| crystal | symmetry | system | theory | remark | result | lab value |
|---|---|---|---|---|---|---|
| CdAl2SeTe3 | P1, no. 1 | - | EV93 | - | theoretical smallest valence-to-conduction band gap at the same k-point 2.168 eV | - |
| KCdClBr2 | P21/m, no. 11 | - | ωB97X | - | theoretical smallest valence-to-conduction band gap at the same k-point 8.915 eV | - |
| Ba2Lu2O5 | P4/mmm, no. 123 | - | DSH+SOC | - | theoretical smallest valence-to-conduction band gap at the same k-point 4.704 eV | - |
| MgCd2Se3 | Cmc21, no. 36 | +1% equibiaxial strain in (001) | DFT (r2SCAN) | - | theoretical smallest valence-to-conduction band gap at the same k-point 1.777 eV | - |
| KCdSbI5Br | P1, no. 1 | - | DFT (r2SCAN) | - | theoretical smallest valence-to-conduction band gap at the same k-point 2.706 eV | - |
| 2H-YCuO2 | - | +0.5% equibiaxial strain in (0001) | DFT-PBEsol | - | theoretical smallest valence-to-conduction band gap at the same k-point 2.734 eV | - |
| Zn2OSe | I-42d, no. 122 | - | hybrid DFT (HSE06) | - | theoretical smallest valence-to-conduction band gap at the same k-point 1.770 eV; hole conductivity effective mass (directional harmonic mean) 2.111 m_0 | - |
| Al2PBi | I-42d, no. 122 | uniaxial strain ∥ [001]: -3% | DSH | - | theoretical smallest valence-to-conduction band gap at the same k-point 1.225 eV | - |
| Mg2STe | I-42d, no. 122 | - | hybrid DFT (HSE06) | - | theoretical smallest valence-to-conduction band gap at the same k-point 3.351 eV | - |
| Cs2SeF2Cl4 | I4/mmm, no. 139 | uniaxial strain ∥ [110]: +1.5% | DD-RSH-CAM | - | theoretical smallest valence-to-conduction band gap at the same k-point 5.238 eV | - |
| RbNaZn2As2 | P-3m1, no. 164 | - | DFT (r2SCAN) | - | theoretical smallest valence-to-conduction band gap at the same k-point 0.851 eV | - |
| tetragonal strontium hafnium oxide | - | - | DFT (LDA) | - | theoretical smallest valence-to-conduction band gap at the same k-point 4.037 eV | SrHfO3 (Pnma): band gap 6.1 eV (film, spectroscopic ellipsometry) |
| ZnSiN2 | R3m | on the lattice of ZnGeN2 | PBEsol0 | - | theoretical smallest valence-to-conduction band gap at the same k-point 2.241 eV | - |
| LiBrF4 | I-4, no. 82 | - | HSE12 | - | theoretical smallest valence-to-conduction band gap at the same k-point 5.903 eV | - |
| CdIn2SnN4 | I-42m, no. 121 | - | HSEsol | - | theoretical smallest valence-to-conduction band gap at the same k-point 0.601 eV | - |
| Cs2SnCl5I | I4mm, no. 107 | cell parameters taken from Cs2GeCl5I | DFT (r2SCAN) | - | theoretical smallest valence-to-conduction band gap at the same k-point 1.933 eV | - |
| KCuF2 | I-42d, no. 122 | - | PBEsol+D3(BJ) | doubtful: it relaxed to a cell whose proportions differ from the given one's by over 8% | theoretical smallest valence-to-conduction band gap at the same k-point 0.034 eV | - |
| LiGaSSe | I212121 | -3% biaxial strain in the (010) plane, other dimensions held | r2SCANh | - | theoretical smallest valence-to-conduction band gap at the same k-point 3.963 eV; ΔE vs. the undeformed cell 13.13 meV/atom; mean biaxial stress (tension positive) -3.480 GPa | - |
| ScKTe2 | P-421m | - | hybrid DFT (HSE06) | - | theoretical smallest valence-to-conduction band gap at the same k-point 1.478 eV | - |
| rocksalt cadmium monosulfide | Fm-3m, no. 225 | uniaxial strain ∥ [001]: +1.5% | hybrid DFT (HSE06) | - | theoretical smallest valence-to-conduction band gap at the same k-point 2.661 eV; ΔE vs. the undeformed cell 1.340 meV/atom; applied uniaxial stress (σ > 0 for tension) 1.380 GPa | unstrained CdS (P63mc): band gap 2.42 eV (bulk) |
| Ba3PtO4 | I4/mmm | - | DD-r2SCANH | - | theoretical smallest valence-to-conduction band gap at the same k-point 3.658 eV | - |
| Sr2Ga2O5 | C2/m, no. 12 | - | DFT-PBEsol | - | theoretical smallest valence-to-conduction band gap at the same k-point 2.599 eV | - |
| BaCaOSe | P63mc, no. 186 | cell parameters taken from BaCaOS | DFT (LDA) | - | theoretical smallest valence-to-conduction band gap at the same k-point 3.153 eV | - |
| InGaAlN3 | P3m1, no. 156 | - | hybrid DFT (HSE06) | - | theoretical smallest valence-to-conduction band gap at the same k-point 1.976 eV | - |